crystal & space group & case & method & remark & result & experimental value \\
\hline
monoclinic HfSSe & C2/m & - & r2SCAN+rVV10 & - & lowest optical phonon at the zone centre (negative if imaginary) 56.55 cm⁻¹ & - \\
orthorhombic In$_{3}$P$_{2}$As & Pmm2 & - & GGA-PBEsol & - & calculated band gap 0.2 eV & - \\
ordered AlSe$_{0.5}$S$_{0.5}$ & - & 2D sheet, +2% biaxial strain in its plane & GGA-PBE & - & hole mass (harmonic mean over directions) 2.558 m_e; energy relative to the unstrained cell 6.662 meV/atom; mean in-plane stress, positive in tension 1.796 N/m & - \\
monoclinic In$_{2}$Ga$_{5}$P$_{2}$Sb$_{5}$ & Cm & - & PET-OMAD-S (machine-learned potential) & without LO-TO splitting & highest zone-center phonon 322 cm-1 & - \\
GeSi4 & R3m & -1.5% uniaxial strain along [11-20] & GGA-PBEsol & - & mean transverse strain 0.315 % & - \\
awaruite (Ni$_{3}$Fe) & - & - & r²SCAN & - & magnetic moment 1.3 μB/atom & saturation moment per atom = 1.183 μB (magnetic induction) \\
zinc gallium sulfide & - & 2D sheet & PBE+D3 & - & calculated smallest direct gap 1.444 eV & - \\
cubic cobalt metal & Fm$\bar{3}$m & - & PBE+rVV10L & - & density of states within about 0.2 eV of the Fermi level 1.178 states/eV per atom; mean Fermi velocity 3.703 10⁵ m/s; spin polarisation near the Fermi level -74.27 %; shear modulus (Hill average) 105.7 GPa; Young's modulus (Hill average) 273.6 GPa; elastic constant C11 303.4 GPa & Young's modulus = 199.7 GPa (β (fcc), 298 K), C11 = 225 GPa (298 K); Co (P63/mmc): shear modulus = 77.5 GPa (0 K) \\